DFT results

We ran optPBE-vdW on Na2TaVSe4 (P-6m2) (remark: doubtful: it includes the strain energy of another functional's geometry) and found that its E_f is -0.91 eV atom⁻¹.

We ran MACE-MPA-0 (machine-learned potential) on Cu9CoSb2 (P-3m1, #164) and found that its E_f is 0.15 eV atom⁻¹.

We ran DFT (r2SCAN) on Ta2TiFe3As3 (Amm2) (remark: doubtful: it relaxed to a cell whose proportions differ from the given one's by over 8%) and found that its E_f is -0.39 eV atom⁻¹.

We ran rVV10 on Ag2CdP2S6 (C2/c, #15) and found that its E_f is -0.39 eV atom⁻¹.

When Mg3Y3CuSi2 (P-62m, #189) is calculated with DFT-PBEsol, the E_f is -0.55 eV atom⁻¹.

We ran DFT (r2SCAN) on BaPdSn (P213, #198) and found that its E_f is -0.82 eV atom⁻¹.

We ran r2SCAN+rVV10 on a two-dimensional structure of PbZnO2 (P4mm, #99) (layer number N = 1) and found that its E_f is -1.24 eV atom⁻¹.

When HfTa2NbC4 (R3m, #160) is calculated with DFT-PBEsol, the E_f is -0.77 eV atom⁻¹.

We ran SevenNet-l3i5 (machine-learned potential) on BaSr8Ca4 (I4/m, #87) and found that its E_f is 0.01 eV atom⁻¹.

We ran hybrid DFT (HSE06) on K2NiF4-type Cs2AgF4 (I4/mmm, #139) (remark: doubtful: it includes the strain energy of another functional's geometry) and found that its E_f is -2.05 eV atom⁻¹.

When MgCd2Hg2S5 (Imm2, #44) is calculated with BEEF-vdW (remark: doubtful: it includes the strain energy of another functional's geometry), the E_f is -0.59 eV atom⁻¹.

We ran DFT-PBEsol on Ba2SrCa (R3m) and found that its E_f is 0.03 eV atom⁻¹.

When Ta5WMo4 (P4/mmm, #123) is calculated with SevenNet-l3i5 (machine-learned potential), the E_f is -0.22 eV atom⁻¹.

When Ga5Ge (Cmmm, #65) is calculated with hybrid DFT (HSE06) (remark: doubtful: it includes the strain energy of another functional's geometry), the E_f is 0.13 eV atom⁻¹.

We ran DFT-PBEsol on Ni8Zn5HgGe2 (Cmmm) and found that its E_f is -0.20 eV atom⁻¹.

When WNi3Zn2 (P4/mmm) is calculated with MACE-MPA-0 (machine-learned potential), the E_f is -0.16 eV atom⁻¹.

We ran BEEF-vdW on CaIn2O4 (Cmcm, #63) (remark: doubtful: it includes the strain energy of another functional's geometry) and found that its E_f is -2.02 eV atom⁻¹.

We ran DFT-PBEsol on Ca2Pd9Sb4 (P-3m1) and found that its E_f is -0.57 eV atom⁻¹.

We ran PET-OMat-S (machine-learned potential) on RuZn3Cd3 (C2/m, #12) and found that its E_f is 0.03 eV atom⁻¹.

When Mg2ZrIr3 (Cmmm, #65) is calculated with hybrid DFT (HSE06) (remark: doubtful: it includes the strain energy of another functional's geometry), the E_f is -0.77 eV atom⁻¹.

We ran DFT (LDA) on NiAl5 (P-3m1, #164) (remark: doubtful: it includes the strain energy of another functional's geometry) and found that its E_f is -0.15 eV atom⁻¹.

We ran DFT (r2SCAN) on HPN2 (P212121, #19) and found that its E_f is -0.48 eV atom⁻¹.

We ran r2SCAN-L on Nb2CoAl3 (P63/mmc) (remark: doubtful: it includes the strain energy of another functional's geometry) and found that its E_f is -0.49 eV atom⁻¹.

We ran PET-OMat-S (machine-learned potential) on Ti2TaMn3 (P4/mmm, #123) and found that its E_f is -0.29 eV atom⁻¹.

We ran DFT-PBEsol on Al4NPAs2 (I-42m, #121) and found that its E_f is -0.59 eV atom⁻¹.

When VGeO4 (I41md, #109) is calculated with hybrid DFT (HSE06), the E_f is -2.19 eV atom⁻¹.

When CsK2Cl3 (Immm) is calculated with hybrid DFT (HSE06), the E_f is -2.07 eV atom⁻¹.

When HfV2Ga4 (I4/mmm, #139) is calculated with PET-OMAD-S (machine-learned potential), the E_f is -0.40 eV atom⁻¹.

When orthorhombic Cu2GeSe3 is calculated with DFT-PBEsol, the E_f is -0.23 eV atom⁻¹. In the lab, it shows a formation enthalpy of -173.9 kJ/mol, or -0.3004 eV/atom (298 K, EMF).

When YAu2 (I4/mmm, #139) is calculated with PET-MAD-S 1.6 (machine-learned potential), the E_f is -0.91 eV atom⁻¹. In the lab, it shows a formation enthalpy of -253.8 kJ/mol, or -0.8768 eV/atom (high-temperature direct synthesis calorimetry).

We ran DFT-PBEsol on Ni2Au3CuSn6 (P-31m, #162) and found that its E_f is -0.24 eV atom⁻¹.

We ran optB88-vdW on Ba3Pt4Sn4 (I-43m, #217) (remark: doubtful: it includes the strain energy of another functional's geometry) and found that its E_f is -0.79 eV atom⁻¹.